Calculations on In2SbBi [P4mm] with DFT (r2SCAN) (remark: doubtful) yield a N(E) within ~0.4 eV of E_F of 0.244 states/eV per atom. Calculations on ZrMo₅N₆ [#12] (biaxial ε_∥ = -0.8%, (001) plane) with DFT (r2SCAN) yield a theoretical energy band gap of 0.0 eV. With MEAM (force field), we obtain for Ni₃Pd [#225] (P = 2 GPa) a frequency of the lowest Γ-point optical mode (negative values denote imaginary frequencies) of 218.6 cm⁻¹. Calculations on In6GaAs7 [R3m] (-0.5% biaxial strain in the (0001) plane) with DFT-PBE yield an average volume per atom of 29 Å³ per atom. With HSE06@PBE, we obtain for ZrO₂ [#137] (uniaxial [100] strain of +1.6%, laterally clamped) a theoretical minimum vertical band gap of 6.076 eV. When ZrO2 (tetragonal, P42/nmc) is measured, the smallest direct gap is 5.87 eV (film, nanostructure, 5 nm layers in Al2O3 nanolaminate, Al2O3 absorption subtracted, optical transmission and reflection). With DFT-PBEsol, we obtain for MnNiP [Pnma] a net magnetization of 0.6 μ_B/atom. Calculations on SiGe [P63/mmc] with TPSS (remark: doubtful: it includes the strain energy of another functional's geometry) yield a formation energy of 0.3 eV/atom. Calculations on SnSiGe₂ [#122] (biaxial ε_∥ = -1.5%, (001) plane) with DFT (r2SCAN) yield a hole effective mass (harmonic mean over directions) of 0.103 m₀. With DFT-PBEsol, we obtain for CuAlCr₄S₈ [#216] an average volume per atom of 17 Å³ per atom. Calculations on Ba2CdGeO5 [Pmm2] with WC yield a N(E) within ~0.2 eV of E_F of 0.151 states/eV per atom. With PET-OMAD-S (machine-learned potential), we obtain for CdSnSbBi [R3m] a formation energy of 0.1 eV/atom. Calculations on HfSi3O8 [Fmm2] with HSE06@PBE yield a theoretical energy band gap of 6.5 eV. Calculations on Cu₂MnGeS₄ [#31] (+3% shear, axes [001] and [100]) with DFT-PBE (remark: doubtful: the gap is so narrow that the bands may be inverted) yield a m_e* of 1.40 m₀. With MACE-MPA-0 (machine-learned potential), we obtain for Sn₃S₂Se [#164] an average volume per atom of 26 Å³ per atom. Calculations on NbMoGe₂Si₂ [#22] (uniaxial [100] strain of -2.25%, laterally clamped) with DFT (r2SCAN) yield an average nearest-neighbor distance of 2.545 Å, a shortest Si nearest-neighbour distance of 2.521 Å and a longest Si–X distance (X = first-shell neighbor) of 3.279 Å. Calculations on TiW₄ [#12] with PET-OMat-S (machine-learned potential) yield an incompressibility of 251 GPa. Calculations on CaBGeC [P4/nmm] with optB88-vdW (remark: doubtful) yield a N(E) within ~0.2 eV of E_F of 0.406 states/eV per atom. With PET-OMAD-S+D3(BJ) (machine-learned potential), we obtain for In₂GaAl₃N₆ [#156] a formation energy of -0.7 eV/atom. With DFT-PBEsol, we obtain for MnP-type FeAs [Pnma] (-0.75% biaxial strain in the (100) plane) an average volume per atom of 13 Å³ per atom. Experiment gives unstrained FeAs (Pnma) a volume of 13.81 Å³/atom (diffraction). With DFT-PBE, we obtain for SrFe₂HfO₆ [#146] ((0001) plane strained biaxially by +3%, remaining dimensions unchanged) (remark: doubtful) a m_e* of 3.92 m₀. Calculations on wurtzite InSb [#186] with DFT-PBEsol (remark: without LO-TO splitting) yield a top zone-centre optical mode of 175 cm⁻¹. In experiments on InSb (F-43m), the highest zone-centre phonon is 179.5 cm⁻¹ (300 K, THz-TDS and far-FTIR reflectivity). Calculations on K₂Al₃Ga₃ [#160] with PBE+D3 yield a N(E) within ~0.2 eV of E_F of 0.262 states/eV per atom. With PET-OMat-S (machine-learned potential), we obtain for PtCo₃Si₄ [#146] an incompressibility of 207 GPa. Calculations on Cd₅SSe₄ [#160] with DFT (LDA) yield a theoretical minimum vertical band gap of 0.393 eV.